Calculated properties

Within HSE06, diamond cubic Si in Fd-3m is found to have a computed lowest direct bandgap of 3.313 eV. When it is measured, the smallest direct gap is 3.4 eV (298 K, at Γ). Within MACE-MPA-0 (machine-learned potential), In2AlN2As in Imm2 (remark: without LO-TO splitting) is found to have a highest phonon wavenumber at q = 0 (without LO–TO splitting) of 650 1/cm. wurtzite CdSe in P6$_{3}$mc was studied in PBEsol, where its computed bandgap energy equals 0.48 eV. In the lab, it shows a band gap of 1.74 eV (hexagonal). Within rev-vdW-DF2, OsRuB$_{4}$ in Pmm2 (under biaxial strain of -1% in the (001) plane) is found to have a density of states N(E) averaged over approximately E$_{F}$ ± 0.2 eV of 0.214 states/eV per atom. Within PET-MAD-S 1.6 (machine-learned potential), Zn4SSe2Te in Pm is found to have a bulk elastic modulus of 59 GPa. Within r2SCAN, GeSb$_{2}$S$_{2}$Te$_{2}$ in Cm is found to have a formation energy of -0.08 eV/atom. scrutinyite-type SnO$_{2}$ was studied in LDA, where its computed bandgap energy equals 0.84 eV. When SnO2 (Pbcn) is measured, the band gap is 3.74 eV (film, optical transmission). Ga$_{2}$Al$_{4}$PAs$_{5}$ in Cm was studied in PW91, where its computed bandgap energy equals 1.10 eV.